Computed values

DFT-PBEsol predicts that Mg2Cd3Se2Te3 (space group I-4m2) has a bulk modulus B0 of 43 GPa.

BEEF-vdW predicts that orthorhombic Fe3Ni2 (001) (space group Pmna) (slab thickness = 11.3 Å) (remark: doubtful: it includes the strain energy of another functional's geometry) has a γ_surf of 2.0 J m⁻².

r2SCAN+rVV10 predicts that monoclinic MnPtS4 (space group P2/m) has a magnetic moment per atom of 0.5 μB per atom.

DFT (r2SCAN) gives TiRhP (space group P31m) a cell length a of 6.251 Å and a unit-cell parameter c of 3.653 Å.

EV93 gives orthorhombic Ba2ZnAl2 (010) (space group Immm) (slab thickness = 10.3 Å) an electronic DOS in a window of about ±0.2 eV centered on the Fermi energy of 0.978 states/eV per atom.

hybrid DFT (HSE06) predicts that cubic MgZrPdZn (space group F-43m) has an electronic DOS in a window of about ±0.2 eV centered on the Fermi energy of 0.395 states/eV per atom and a mean magnitude of the group velocity on the Fermi surface of 4.812 10⁵ m/s.

r2SCAN+D3(BJ)-ATM gives tetragonal MgSc4Ag5 (101) (space group P4/mmm) (slab thickness = 9.8 Å) a γ_surf of 1.6 J m⁻².

DFT-PBEsol predicts that tetragonal In2NbVO8 (space group I-4) has an average electronic part of the relative permittivity of 5.797 and a static refractive index n(0) averaged over directions of 2.408.

DFT (r2SCAN) predicts that galena (PbS) has a cell length a of 5.975 Å. In the lab, it shows a = 5.931 Å.

PET-OMat-S+D3(BJ) (machine-learned potential) predicts that tetragonal KAg2PSe4 (100) (space group I-42m) (slab thickness = 6.8 Å) has a γ_surf of 0.3 J m⁻².

DFT (r2SCAN) gives Co substituting for Fe in Fe4Pd5 (space group I4/mmm) (1 in 12) a cell length a of 7.999 Å, a unit-cell parameter c of 3.897 Å, a ⟨d⟩ from the doped site to its 12 NNs of 2.700 Å and a relative change in mean atomic volume of -0.291 %.

DFT-PBEsol gives a neutral indium vacancy (site 3 of 4) in orthorhombic In7As5Sb2 (space group Immm) (28 atoms per supercell, pure elements as reference) a formation energy E_f of 1.6 eV.

hybrid DFT (HSE06) gives antimony at the tin position in tetragonal CoSn2 (space group I4/mcm) (substituted fraction x = 1/16) an electronic DOS in a window of about ±0.4 eV centered on the Fermi energy of 0.338 states/eV per atom.

TASK predicts that the (110) surface of Al3PAs2 (space group Cmc21) (11.9 Å film) has a conduction band minimum below the vacuum level of 3.3 eV.

r2SCAN+SOC predicts that the (100) surface of Nb6Mo (space group C2/m) (5.1 Å film) has a γ_surf of 2.5 J m⁻².

DFT-PBEsol gives tetragonal LuPO4 (001) (space group I41/a) (slab thickness = 13.7 Å) a γ_surf of 0.8 J m⁻².

hybrid DFT (HSE06) gives a (11-20) film of Zr2InN (about 10 Å thick (on the ordered crystal's own axes), with Bi for the outermost In) a calculated band gap of 0.0 eV.

DFT (r2SCAN) gives hexagonal Nb2BGe (space group P63/mmc) a cell length a of 3.278 Å and a unit-cell parameter c of 12.80 Å.

BEEF-vdW gives nickel at the aluminum position in β-Al2TiO5 (space group Cmcm) (substituted fraction x = 1/12) (remark: doubtful) a calculated widest band gap in the vicinity of the Fermi level of 0.717 eV.

hybrid DFT (HSE06) gives Sr2Ti2AsSbOF2 (space group I4mm) an electronic DOS in a window of about ±0.4 eV centered on the Fermi energy of 0.247 states/eV per atom.

MACE-MPA-0 (machine-learned potential) predicts that tetragonal V8Ru (space group I4/mmm) has a Hill shear modulus of 64.35 GPa, a Hill-averaged Young's modulus of 175.4 GPa, an elastic modulus C11 of 336.5 GPa, an elastic modulus C12 of 155.4 GPa, an elastic modulus C13 of 151.5 GPa and an elastic modulus C33 of 335.1 GPa.

PET-MAD-S 1.6 (machine-learned potential) gives hexagonal ScNbC2 (space group P63/mmc) a bulk modulus B0 of 210 GPa.

DFT (r2SCAN) predicts that orthorhombic MnFeNi5Ga (space group Amm2) (remark: doubtful) has a V/N of 11 Å³ per atom.

MACE-MPA-0+D3(BJ) (machine-learned potential) gives rhombohedral BaTa2As2O11 (space group R-3m) a bulk modulus B0 of 78 GPa.

DFT (LDA) gives rhombohedral BiInO3 (11-20) (space group R3c) (slab thickness = 11.7 Å) a conduction band minimum below the vacuum level of 4.1 eV.

DFT-PBEsol gives cubic double perovskite Cs2KInCl6 (110) (slab thickness = 11.5 Å) an ionisation energy of 6.6 eV.

rVV10 predicts that Cl substituting for S (site 4 of 4) in V2TaMoS8 (space group P-6m2) (1 in 24) has an electronic DOS in a window of about ±0.4 eV centered on the Fermi energy of 0.374 states/eV per atom, a degree of spin polarisation around EF of -28.98 %, a net spin magnetisation per cell of 5.5 μ_B and a largest atomic spin magnetic moment of 0.822 μ_B.

DFT-PBEsol gives rhombohedral Ni3CuAl3 (11-20) (space group R3m) (slab thickness = 6.7 Å) a γ_surf of 1.6 J m⁻².

hybrid DFT (HSE06) predicts that cubic NbRhCoGa (110) (space group F-43m) (slab thickness = 10.7 Å) has a calculated band gap of 0.0 eV.

hybrid DFT (HSE06) predicts that orthorhombic Zr3Sc3Sn2 (space group Fmmm) has a calculated band gap of 0.0 eV.

SevenNet-l3i5 (machine-learned potential) predicts that trigonal Ti2TaMo3 (space group P3m1) has a bulk modulus B0 of 192 GPa.

DFT (r2SCAN) predicts that calcium at the titanium position in trigonal TiSi2 (space group P3212) (substituted fraction x = 1/9) has an electronic DOS in a window of about ±0.4 eV centered on the Fermi energy of 0.454 states/eV per atom.